Computed values

| crystal | symmetry | system | theory | remark | result | measured |
|---|---|---|---|---|---|---|
| FeIr | Pm-3m | - | r²SCAN | - | bulk modulus K 258 GPa | - |
| LaUOF5 | P-6m2 | - | r²SCAN | - | volumetric mass density 7.84 g/cm³; cohesion energy 6.22 eV atom⁻¹ | - |
| CuCr5S8 | I-4m2 | - | r²SCAN | - | largest local moment 3.03 μB; magnetisation μ_0M 0.71 T; modulus of the electron spin polarization P(E_F) 100 %; min(E_non-FM) − E_FM 37 meV per magnetic atom | - |
| LaRh | Fm-3m | - | GGA-PBE | - | average volume per atom 25.1 Å3/atom | - |
| gamma-Fe2SiO4 | Fd-3m | - | r2SCAN+U | - | bulk modulus K 200 GPa | bulk modulus = 193 GPa (γ, spinel, adiabatic, ultrasonic) |
| baddeleyite-type NbON | P2_1/c | - | DD-r2SCANH with spin-orbit coupling | - | E_g^dir − E_g (DD-r2SCANH) 0.12 eV | - |
| ScCrO3 | R3c | - | GGA-PBE | - | largest local moment 2.25 μB; magnetisation μ_0M 0.00 T; min(E_non-FM) − E_FM -15 meV per magnetic atom | ScCrO3 (Pnma): ordered moment = 2.7 μB (for Cr, 1.5 K, neutron powder diffraction) |
| NaAgCrO4 | I-4 | - | GGA-PBE | - | calculated energy gap 1.60 eV | - |
| B2 NiAl | Pm-3m | - | GGA-PBE | - | heat of formation -0.65 eV atom⁻¹ | formation enthalpy = -28.1 kcal/mol (298 K) |
| Sc3In | Pmmn | - | r²SCAN | - | largest local moment 0.45 μB; magnetisation μ_0M 0.24 T; modulus of the electron spin polarization P(E_F) 18 %; min(E_non-FM) − E_FM 12 meV per magnetic atom | Sc3In (P63/mmc): ordered moment = 0.066 μB (for Sc, magnetisation); Sc3In (hexagonal, P63/mmc): saturation moment per atom = 0.045 μB |
| CsCl-type RuSi | Pm-3m | - | GGA-PBE | - | volumetric mass density 8.47 g/cm³; formation energy with respect to competing phases 6 meV atom⁻¹; cohesion energy 6.29 eV atom⁻¹; N(E_F) 0.14 per eV per atom | density = 8.5 g/cm³ (β, B2) |
| V3O5F | Pmn2_1 | - | GGA-PBE | - | magnetic moment per atom 0.44 μB/atom | - |
| Y2NiFeO6 | P2_1/c | - | r2SCAN+U | the magnetic order is undecided | largest local moment 3.91 μB; magnetisation μ_0M 0.00 T; min(E_non-FM) − E_FM -45 meV per magnetic atom | - |
| SrThBr6 | P-31c | - | HSE | - | calculated minimum vertical gap between the valence and conduction bands 5.53 eV | - |
| RbCeCu2F8 | I422 | - | r2SCAN+U | the magnetic order is undecided | magnetic moment per atom 0.08 μB/atom | - |
| Ni9Sn | P4/mmm | u: 7.8, double counting: fixed, kelvin: 600 | PBEsol+DMFT at 600 K with U = 7.8 eV and a fixed double counting, paramagnetic | - | DMFT bandgap E_g in the PM phase 0.0 eV; DMFT mass enhancement 2.0; Sommerfeld coefficient γ per formula unit from DMFT 128.7 mJ/(mol K²); maximum persistent local moment μ_loc (one Cartesian component, paramagnetic DMFT) 0.3 μB; maximum instantaneous local moment along a single axis (DMFT) 1.05 μB | - |
| RbSrAs | Pnma | - | r2SCAN+rVV10 | - | average volume per atom 35.1 Å3/atom | - |
| K3Ta3O6(BO3)2 | P-62m | - | r2SCAN+rVV10 | - | magnetic moment per atom 0.00 μB/atom | - |
| BaPt2Al4Sn | P4mm | - | r²SCAN | - | heat of formation -0.82 eV atom⁻¹ | - |
| Tl2CdSiTe4 | I-42m | - | HSEsol | - | magnetic moment per atom 0.00 μB/atom | - |
| Rb2LiCrF6 | Fm-3m | double counting: following, kelvin: 600 | PBEsol+DMFT at 600 K, paramagnetic | - | DMFT band gap in the paramagnetic phase 5.0 eV; maximum persistent local moment μ_loc (one Cartesian component, paramagnetic DMFT) 2.9 μB; maximum instantaneous local moment along a single axis (DMFT) 3.02 μB | - |
| Ca2Pd6Cu11 | R-3m | - | r²SCAN | - | heat of formation -0.26 eV atom⁻¹ | - |
| RbLiMgO2 | C2/m | - | r²SCAN | - | heat of formation -2.10 eV atom⁻¹ | - |
| β-tin Si | I4_1/amd | - | r²SCAN | - | magnetic moment per atom 0.00 μB/atom | - |
| KCo2Te2 | I4/mmm | - | GGA-PBE | - | heat of formation -0.27 eV atom⁻¹ | - |
| GaCrSe2 | R-3m | - | GGA-PBE | - | magnetic moment per atom 0.77 μB/atom | - |
| LiCuMnSe2 | I-4 | - | r²SCAN | - | calculated energy gap 1.65 eV | - |
| Pa2UGe | P4/mmm | - | r²SCAN | - | volumetric mass density 14.73 g/cm³; formation energy with respect to competing phases 41 meV atom⁻¹; cohesion energy 5.81 eV atom⁻¹; N(E_F) 1.17 per eV per atom | - |
| VBO3 | C2/m | - | GGA-PBE | - | calculated minimum vertical gap between the valence and conduction bands 0.41 eV | - |
| MnVO3-I | - | - | r2SCAN+U | - | average volume per atom 10.6 Å3/atom | - |
| Pd3Tl | Pm-3m | - | r²SCAN | - | bulk modulus K 148 GPa | - |
| RbBiO2 | C2/c | - | HSE | - | calculated minimum vertical gap between the valence and conduction bands 3.06 eV | - |